At the HSE06 level, SmRh [Pm-3m] shows a computed Eg of 0.00 eV.

At the AM05 level, Sr2MoO4 [Fmmm] shows a computed Eg of 0.00 eV. Experimentally, Sr2MoO4 (I4/mmm) has a band gap of 0 eV (a metal, no gap).

At the r2SCAN level, AsFSrZn [P4/nmm] shows a computed Eg of 1.06 eV.

According to HSE06, a (001) surface slab of N3Sc2Zr (roughly 10 Å in thickness, a {110} face of the cubic parent, outermost scandium substituted with aluminum) has a computed Eg of 0.00 eV.

According to r2SCAN, the (010) surface of neodymium dioxide (NdO2) [C2/m] (thickness t = 6.0 Å) has a computed Eg of 0.00 eV.

According to r2SCAN+D4, La2PTe [Pmmn] has a computed Eg of 0.00 eV.

At the HSE06 level, the AuLaPdSn2 (010) surface [P2_1/m] (thickness t = 6.9 Å) shows a computed Eg of 0.00 eV.

According to GW (G₀W₀@r2SCAN), the (100) surface of Ca2AsH [P4/nmm] (6.5 Å film) has a computed Eg of 2.97 eV.